Cd2Zn3Se2Te3 (R3m) by PBE => cell parameter a 4.371 Å, cell length c 53.74 Å, D_calc 5.389 g/cm^3, average nearest-neighbor distance 2.616 Å, shortest nearest-neighbor distance 2.477 Å
SrCu2Sb2 (100) surface (P4/nmm), film thickness 9.2 Å by vdW-DF => surface energy 0.7 J/m2
HfZrO4 (Pmmn) by LDA => calculated min. direct gap 4.101 eV
Ni2AsBi (P-6m2) by PBEsol => D(E) averaged from about 0.2 eV below to about 0.2 eV above E_F 0.606 states/eV per atom, average electron speed at the Fermi level 5.603 10⁵ m/s, G_VRH 34.70 GPa, Young's modulus (Voigt–Reuss–Hill average) 95.30 GPa, elastic stiffness coefficient c11 171.1 GPa, elastic stiffness coefficient c12 100.6 GPa
Li2NbBiO6 (R-3) by PBEsol => formation energy -1.9 eV/atom
low cristobalite (silica), (001)-oriented surface, film thickness 5.3 Å by LDA => ionization potential 8.2 eV [experiment: SiO2 (amorphous): ionisation energy 9.4 eV]
Mg2Sn2As3 (R3m), neutral magnesium monovacancy (3-fold site), 28-site supercell, all Δμ = 0 relative to the elemental phases by PBEsol (remark: doubtful: it includes the strain energy of another functional's geometry) => E_f 1.3 eV
CoCuGe2 (Pmn21), (100) surface, 8.7 Å film by vdW-DF2 (remark: doubtful: it includes the strain energy of another functional's geometry) => surface energy 0.9 J/m2
Ag5Pb2O6 (P-31m), neutral hydrogen interstitial, 26-site supercell, all Δμ = 0 relative to the elemental phases by PBE => E_f -0.3 eV
HfZr7C2N6 (Pm) by r2SCAN => D(E) averaged from about 0.4 eV below to about 0.4 eV above E_F 0.277 states/eV per atom, ΔE_mix vs. R-3m Hf4CN3 and R-3m Zr4CN3 1.361 meV/atom
BaSrHgAs2 (11-20) surface (P3m1), film thickness 9.2 Å by PBE => CBM depth below vacuum 3.0 eV
InGaMgO4 (11-20) surface (R3m), film thickness 6.7 Å by PBEsol => surface energy 1.2 J/m2
TiIrO4 (Cmmm) by SevenNet-l3i5 (machine-learned potential) => bulk elastic modulus 233 GPa
InAlCTe (11-20) surface (R3m), film thickness 5.4 Å by PBEsol => D(E) averaged from about 0.2 eV below to about 0.2 eV above E_F 0.613 states/eV per atom
HfTi2SiO8 (Pm) by PBEsol => bulk elastic modulus 236 GPa
InAl2GaO6 (R3) by MACE-MPA-0 (machine-learned potential) => bulk elastic modulus 192 GPa
hexagonal cadmium telluride (10-10) surface, film thickness 16.2 Å by PBEsol => calculated E_g 1.0 eV [experiment: CdTe (P63mc): band gap 1.47 eV (film, UV-Vis absorption)]
Si3Ge5 (P-43m) by GFN1-xTB (tight binding) => G_VRH 37.60 GPa, Young's modulus (Voigt–Reuss–Hill average) 96.46 GPa, elastic stiffness coefficient c11 111.2 GPa, elastic stiffness coefficient c12 55.30 GPa, elastic stiffness coefficient c44 45.85 GPa, Poisson's ratio (Hill) 0.283
rutile VO2 (P42/mnm), (001) surface, 5.7 Å film by RPBE => surface energy 0.8 J/m2
tetragonal gamma-lithium aluminate (001) surface, film thickness 6.3 Å by revTPSS => ionization potential 6.3 eV
InAlO3 (P63/mmc), Mg substituting for Al, 1 in 6 by AM05 (remark: doubtful: it includes the strain energy of another functional's geometry) => substitution energy E_sub 2.5 eV
4H-Ag (P63/mmc) by PBEsol => cell parameter a 2.852 Å, cell length c 9.443 Å, D_calc 10.77 g/cm^3, average nearest-neighbor distance 2.852 Å, shortest nearest-neighbor distance 2.852 Å [experiment: a = 2.886, c = 10 Å (diffraction); Ag (Fm-3m): density 10.5 g/cm³ (pure)]
GeTiO3 (R-3), isolated sheet, 2-layer slab by LDA => calculated min. direct gap 1.711 eV
Ge2Sb4SeTe7 (Cm) by rev-vdW-DF2 => mean layer spacing 13.62 Å